DFT results

Q: What does DFT (PBEsol) give for the (100) surface of Sc2MoGa5 [I4mm] (9.2 Å film)?
A: The work function Φ is 4.41 eV.

Q: What does DFT (PBEsol) give for Al4Se3S2 [C2/m, #12]?
A: The enthalpy of formation is -0.76 eV/atom.

Q: What does WC give for Pd4As [P-421c, #114]?
A: The average DOS within approximately ±0.2 eV of the Fermi level is 0.590 states/eV per atom.

Q: What does DFT (PBEsol) give for ZnVAlO4 [Imma, #74]?
A: The average DOS within approximately ±0.4 eV of the Fermi level is 0.344 states/eV per atom, the spin polarization near the Fermi level is 98.15 % and the largest single-site spin moment (m_max) is 1.570 Bohr magnetons.

Task: estimate the DFT (PBEsol) result for NbPd2Al3 [P4/mmm, #123].
Answer: elastic stiffness constant C33 184.2 GPa, elastic stiffness constant C44 102.2 GPa, Voigt-Reuss-Hill Poisson ratio ν_VRH 0.339, longitudinal sound speed in the polycrystalline material 5.824 km s⁻¹, S-wave velocity of the polycrystalline material 2.875 km s⁻¹ and θ_D from elastic constants 391.0 K

Task: estimate the r2SCAN meta-GGA result for MgTi2C [R-3m].
Answer: average DOS within approximately ±0.4 eV of the Fermi level 0.532 states/eV per atom

Task: estimate the SevenNet-0 (machine-learned potential) result for La4Y2Sn3N2 [Imm2].
Answer: enthalpy of formation -1.04 eV/atom

Task: estimate the MACE-MPA-0 (machine-learned potential) result for Zn2GeO4 [R-3].
Answer: cell volume per atom 13.9 Å^3/atom
Measurements on it find a volume of 13.41 Å³/atom (diffraction).

Q: What does PET-OMat-S (machine-learned potential) give for ordered GaAlTe1.5Se1.5 [P1, #1]?
A: The arithmetic mean of the Voigt and Reuss shear moduli is 18.94 GPa, the aggregate Young's modulus Y (VRH) is 45.84 GPa, the frequency of the highest optical mode at Γ in the computed cell is 346.0 cm-1, the mixing energy relative to GaAlTe3 and GaAlSe3 in the Cc structure is 24.32 meV atom⁻¹, the Voigt-Reuss-Hill Poisson ratio ν_VRH is 0.210 and the longitudinal sound speed in the polycrystalline material is 3.343 km s⁻¹.

Q: What does HISS+SOC give for the (100) surface of K2HOBr [P21/m] (19.0 Å film) (remark: doubtful: it includes the strain energy of another functional's geometry)?
A: The surface energy is 0.20 J/m2.

Q: What does HSE06 hybrid DFT give for Ag4TeO4S [P213] (remark: doubtful: it includes the strain energy of another functional's geometry)?
A: The enthalpy of formation is -0.73 eV/atom.

Task: estimate the r2SCAN meta-GGA result for a Ga-on-Ge substitution in Y5Ge3 [P63/mcm, #193] (1 in 12).
Answer: average DOS within approximately ±0.4 eV of the Fermi level 0.523 states/eV per atom

Task: estimate the r2SCAN+rVV10 result for an I-on-Te substitution (next to 3 Ti) in a sheet of ordered Zr0.25Ti0.75Te2 (1 in 24) (remark: doubtful).
Answer: work function Φ 4.86 eV

Task: estimate the DFT (PBEsol) result for a Tl-on-In substitution in CrVO4-type InPO4 [Cmcm, #63] (1 in 6).
Answer: substitution energy E_sub 2.55 eV

Q: What does DFT (PBEsol) give for a Ba2Mg6In(100) slab [C2/m, #12] (10.6 Å film)?
A: The surface energy is 0.53 J/m2.

Task: estimate the HSE06 hybrid DFT result for a RbNbS3(110) slab [Cmc21, #36] (12.2 Å film).
Answer: IP 5.11 eV

Q: What does vdW-DF3-opt2 give for ordered K0.5Li0.5CuBr2 [I222, #23]?
A: The harmonic average of the effective mass of holes over crystal directions is 1.253 m_0.

Task: estimate the r2SCAN+D3(BJ) result for a neutral Te vacancy defect (6-fold site) in Te2Se [R3m, #160] (48-atom cell).
Answer: mean outward NN displacement Δr around the defect -0.408 Å and largest host-atom relaxation distance 2.555 Å

Task: estimate the r2SCAN meta-GGA result for Fe8Pt6CoPd [P-1].
Answer: magnetic moment per atom 1.87 μB/atom

Q: What does rMS-RPBEl give for Mo substituting for Ti in Mg2TiGa [P4/mmm] (1 in 8)?
A: The average DOS within approximately ±0.4 eV of the Fermi level is 0.517 states/eV per atom.

Q: What does HSEsol give for a two-dimensional crystal of HfZrSnS6?
A: The theoretical largest spacing between adjacent energy levels near the Fermi level is 1.568 eV and the theoretical energy gap between occupied and unoccupied states is 1.568 eV.

Q: What does r2SCAN+rVV10 give for a Fe4Ni(10-11) slab [R-3m, #166] (6.3 Å film)?
A: The work function Φ is 4.36 eV.

Q: What does DFT-LDA give for a Mn2Ge(10-10) slab [P63/mmc, #194] (3.6 Å film)?
A: The work function Φ is 4.04 eV.

Q: What does r2SCAN meta-GGA give for Ca2GaAl2 [C2/m, #12]?
A: The average DOS within approximately ±0.4 eV of the Fermi level is 0.410 states/eV per atom.